Magnéli phase V<sub>9</sub>O<sub>17</sub> by HSE06 -> hole mass 6.2 m_e, hole mass in the lightest direction 2.6 m_e, hole density of states mass 4.4 m_e, effective density of valence states at 300 K 2.3e+20 per cm³
W<sub>3</sub>ZrTl<sub>2</sub>O<sub>12</sub> (space group R-3m, rhombohedral) by r²SCAN -> hole mass (in the ab plane) 4.5 m_e, hole mass (along c) 1.5 m_e
SnSe (space group I4mm) by r2SCAN+rVV10 -> hole mass (in the ab plane) 0.14 m_e, hole mass (along c) 0.16 m_e [measured: SnSe (Pnma): hole mass = 0.35 m_e (photoemission); SnSe (orthorhombic Pnma layered): hole mass = 0.16 m_e (single crystal, along c, 20 K, ARPES)]
K3Na3MgCl8 (space group R-3m) by r2SCAN+rVV10 -> hole mass (in the ab plane) 4.7 m_e, hole mass (along c) 9.4 m_e